| compound | symmetry | system | measured | functional | cell volume per atom [Å³/atom] |
|---|---|---|---|---|---|
| CdNi2Ga | P4/mmm | - | - | HSE06 | 13.4 |
| Ga3GeCN3 | Pm | at 4.5 GPa | - | r2SCAN+D3(BJ)-ATM | 11.2 |
| Ta1 Te4 Tl3 | No. 217 | - | - | PET-OMat-S (machine-learned potential) | 37.8 |
| As1 Ge2 P1 Ru4 Sr2 | No. 38 | - | - | HSE06 | 18.6 |
| In3 N2 P1 | No. 119 | - | - | r2SCAN+D3(BJ) | 18.3 |
| Ba1 Ra1 Se2 | No. 166 | - | - | HISS | 37.9 |
| Ba2 O4 Sn1 | No. 55 | - | Ba2 O4 Sn1 (I4/mmm): volume 16.17 Å³/atom (diffraction) | GGA-PBEsol | 16.6 |
| Ba2 O6 Sb1 Tl1 | No. 87 | pressure: 8 GPa | - | r²SCAN | 14.2 |
| Li1 Na1 Se4 Sn1 Zn1 | No. 7 | - | - | r²SCAN | 27.0 |
| Be2Ru | P63/mmc | - | - | r2SCAN+D3(BJ)-ATM | 9.4 |
| Be1 Se1 | No. 136 | - | - | r²SCAN | 18.0 |
| Au1 Pt5 | No. 123 | - | - | EAM (force field) | 16.0 |
| Pd8SiGe3 | I4mm | - | - | r2SCAN+SOC | 15.3 |
| Co1 Ga2 | No. 123 | (110) biaxial strain, ε = -1% | - | r2SCAN+rVV10 | 14.3 |
| zinc-blende BP | F-43m | -2% uniaxial strain along [110] | unstrained BP (F-43m): volume 11.77 Å³/atom (diffraction) | optPBE-vdW | 11.7 |
| Ge1 V1 Zr1 | No. 129 | - | - | vdW-DF2 | 18.0 |